According to HSE, tetragonal IrCoCuAl3 (space group No. 99) has a computed bandgap energy of 0.00 eV.

At the mBJ level, monoclinic SrSnTe2 (space group No. 8) shows a computed bandgap energy of 0.99 eV.

According to HSE12, α-PbO2-type tin(IV) oxide ((001) plane strained biaxially by +1.6%) has a computed bandgap energy of 3.46 eV. Experimentally, SnO2 (Pbcn) has a band gap of 3.74 eV (film, optical transmission).

At the HISS+SOC level, PtAu3 (space group C2/m) (-2.4% biaxial strain in the (001) plane) shows a computed bandgap energy of 0.00 eV.

At the rev-vdW-DF2 level, Rh3Sn (space group I4/mmm) shows a computed bandgap energy of 0.00 eV.

At the HSE level, orthorhombic Ga5Al3Sb4As4 (space group No. 38) (uniaxial strain ε = -3% along [100]) shows a computed bandgap energy of 0.70 eV.

According to rVV10, monoclinic SnHfNb2S8 (space group No. 10) has a computed bandgap energy of 0.00 eV.

At the HSEsol level, monoclinic CsRbAu2Br2F4 (space group No. 8) (cell parameters taken from CsRbAu2Cl2F4) shows a computed bandgap energy of 2.10 eV.

At the SOGGA11 level, tetragonal ZrTaAg (space group No. 129) shows a computed bandgap energy of 0.00 eV.

According to PBEsol+DMFT, LaNiO2 (space group P4/mmm) (-1.6% biaxial strain in the (001) plane) has a computed bandgap energy of 0.00 eV.

At the PBEsol+D3(BJ) level, trigonal Sn3S2Se4 (space group No. 156) (uniaxial strain ε = -0.5% along [0001]) shows a computed bandgap energy of 0.64 eV.

At the HSE level, PbZn3Se2STe (space group Cm) shows a computed bandgap energy of 1.85 eV.

At the GGA-PBEsol level, rhombohedral SrAgNiZn (space group No. 160) shows a computed bandgap energy of 0.00 eV.

At the HSE level, triclinic Ag2AlAsS4 (space group No. 1) (biaxially strained by +2.4% in the (001) plane, cell otherwise fixed) shows a computed bandgap energy of 2.06 eV.

According to HISS, tetragonal NbVBr6 (space group No. 139) (remark: doubtful) has a computed bandgap energy of 1.93 eV.

According to r²SCAN, orthorhombic Cr2Mn (space group No. 63) ((010) plane strained biaxially by +1.6%) has a computed bandgap energy of 0.00 eV.